DFT results

We ran GGA-PBEsol on LiCa2AgBr6 (space group R3) (remark: without LO-TO splitting) and found that its ω$_{max}$(Γ) is 237 cm^-1.

We ran MACE-MPA-0 (machine-learned potential) on VIrGa (space group P$\bar{6}$2m, hexagonal) (remark: without LO-TO splitting) and found that its ω$_{max}$(Γ) is 231 cm^-1.

We ran GGA-PBEsol on zincblende cadmium telluride (space group F$\bar{4}$3m, cubic) (at 2 GPa) (remark: without LO-TO splitting) and found that its ω$_{max}$(Γ) is 153 cm^-1. Experimentally, CdTe (F-43m) at ambient pressure has a highest zone-centre phonon of 141 cm⁻¹ (Raman scattering).

When Li$_2$MgGeS$_2$Se$_2$ (space group C2, monoclinic) is calculated with PET-OMAD-S (machine-learned potential) (remark: without LO-TO splitting), the ω$_{max}$(Γ) is 392 cm^-1.

We ran r²SCAN on InGa$_2$BP$_4$ (space group R3m, rhombohedral) (+1% (0001) biaxial strain) (remark: without LO-TO splitting) and found that its ω$_{max}$(Γ) is 725 cm^-1.

When MoCo2 (space group Cmcm) is calculated with MACE-MPA-0 (machine-learned potential) (remark: without LO-TO splitting), the ω$_{max}$(Γ) is 207 cm^-1.

We ran PET-MAD-S 1.6+D3(BJ) (machine-learned potential) on Zr$_3$S$_2$Se$_4$ (space group P$\bar{3}$m1, trigonal) (+2% (0001) biaxial strain) (remark: without LO-TO splitting) and found that its ω$_{max}$(Γ) is 307 cm^-1.

We ran rVV10 on 1T-palladium diselenide (space group P$\bar{3}$m1, trigonal) (remark: without LO-TO splitting) and found that its ω$_{max}$(Γ) is 208 cm^-1. In the lab, PdSe2 (orthorhombic puckered pentagonal layered, Pbca) shows a highest zone-centre phonon of 271.5 cm⁻¹ (300 K, Raman).

When Pb2Cd2S3Se (space group R-3m) is calculated with PET-OMAD-S (machine-learned potential) (remark: without LO-TO splitting), the ω$_{max}$(Γ) is 231 cm^-1.

When Al$_6$Sn$_5$ (space group R$\bar{3}$c, rhombohedral) is calculated with r²SCAN (remark: without LO-TO splitting), the ω$_{max}$(Γ) is 305 cm^-1.

When Al2B5N6P (space group R3m) is calculated with r²SCAN (remark: without LO-TO splitting), the ω$_{max}$(Γ) is 1201 cm^-1.

When Cd$_3$Hg$_2$Se$_5$ (space group I$\bar{4}$m2, tetragonal) is calculated with MACE-MPA-0+D3(BJ) (machine-learned potential) (remark: without LO-TO splitting), the ω$_{max}$(Γ) is 187 cm^-1.

When KF$_3$ (space group R$\bar{3}$m, rhombohedral) is calculated with PET-MAD-S 1.6 (machine-learned potential) (remark: without LO-TO splitting), the ω$_{max}$(Γ) is 465 cm^-1.

When B8 magnesium telluride (+4.5% shear deformation between [1$\bar{1}$00] and [11$\bar{2}$0]) is calculated with r2SCAN+D3(BJ)-ATM (remark: without LO-TO splitting), the ω$_{max}$(Γ) is 314 cm^-1.

We ran HSE on La$_3$AlS (space group Pm$\bar{3}$m, cubic) (in the unit cell of La$_3$ScS) (remark: without LO-TO splitting) and found that its ω$_{max}$(Γ) is 339 cm^-1.

We ran HISS on YZr2N3 (space group P-3m1) (remark: without LO-TO splitting) and found that its ω$_{max}$(Γ) is 515 cm^-1.

When B$_2$AsN (space group P$\bar{4}$m2, tetragonal) (+0.5% (001) biaxial strain) is calculated with HSE (remark: without LO-TO splitting), the ω$_{max}$(Γ) is 884 cm^-1.

When Nb$_2$GaAl$_3$ (space group R$\bar{3}$m, rhombohedral) (at 9 GPa) is calculated with HSE (remark: without LO-TO splitting), the ω$_{max}$(Γ) is 582 cm^-1.

When InAl3Bi4 (space group Cm) is calculated with PET-OMAD-S (machine-learned potential) (remark: without LO-TO splitting), the ω$_{max}$(Γ) is 282 cm^-1.

When LaAlGa$_2$O$_6$ (space group R$\bar{3}$, rhombohedral) is calculated with SevenNet-0 (machine-learned potential) (remark: without LO-TO splitting), the ω$_{max}$(Γ) is 616 cm^-1.

We ran r²SCAN on Sn$_2$GeSi$_2$ (space group R$\bar{3}$m, rhombohedral) (-1.6% (0001) biaxial strain) (remark: without LO-TO splitting) and found that its ω$_{max}$(Γ) is 417 cm^-1.

We ran GGA-PBEsol on mercury sulfide (space group Pmmn, orthorhombic) (remark: without LO-TO splitting) and found that its ω$_{max}$(Γ) is 298 cm^-1. Measurements on HgS (cinnabar, P3121) find a highest zone-centre phonon of 347.6 cm⁻¹ (powder, Raman spectroscopy).

We ran MACE-MPA-0 (machine-learned potential) on LiZn$_2$ScSe$_4$ (space group I$\bar{4}$2m, tetragonal) (remark: without LO-TO splitting) and found that its ω$_{max}$(Γ) is 332 cm^-1.

We ran r²SCAN on CdPb$_2$Se$_3$ (space group P$\bar{3}$m1, trigonal) (remark: without LO-TO splitting) and found that its ω$_{max}$(Γ) is 156 cm^-1.

We ran HSE on ScPdSn (space group F$\bar{4}$3m, cubic) (remark: without LO-TO splitting) and found that its ω$_{max}$(Γ) is 209 cm^-1.

We ran r²SCAN on Ca$_2$MgN$_2$ (space group C2/m, monoclinic) (in the unit cell of Ca$_2$MnN$_2$) (remark: without LO-TO splitting) and found that its ω$_{max}$(Γ) is 687 cm^-1.

We ran PET-OMat-S (machine-learned potential) on SrZn$_3$Al (space group I4mm, tetragonal) (remark: without LO-TO splitting) and found that its ω$_{max}$(Γ) is 246 cm^-1.

When BaSrAsI (space group R3m, rhombohedral) (-0.8% (11$\bar{2}$0) biaxial strain) is calculated with MACE-MPA-0 (machine-learned potential) (remark: without LO-TO splitting), the ω$_{max}$(Γ) is 137 cm^-1.

We ran r²SCAN on Ti$_3$Mo$_2$ (space group R$\bar{3}$m, rhombohedral) (+1% (0001) biaxial strain) (remark: without LO-TO splitting) and found that its ω$_{max}$(Γ) is 250 cm^-1.

We ran GGA-PBEsol on rhombohedral aluminum carbide (uniaxial [1$\bar{1}$00] strain of -0.5%) (remark: without LO-TO splitting) and found that its ω$_{max}$(Γ) is 859 cm^-1. Measurements on Al4C3 (R-3m) find a highest zone-centre phonon of 864 cm⁻¹ (the highest of six Raman-active modes, at room temperature, by Raman spectroscopy, on a powder).

When VClBr$_3$ (space group Pmn2$_1$, orthorhombic) (at 1 GPa) is calculated with r2SCAN+D3(BJ) (remark: without LO-TO splitting), the ω$_{max}$(Γ) is 472 cm^-1.

We ran r²SCAN on Co4Zn (space group I4/m) (at 8 GPa) (remark: without LO-TO splitting) and found that its ω$_{max}$(Γ) is 290 cm^-1.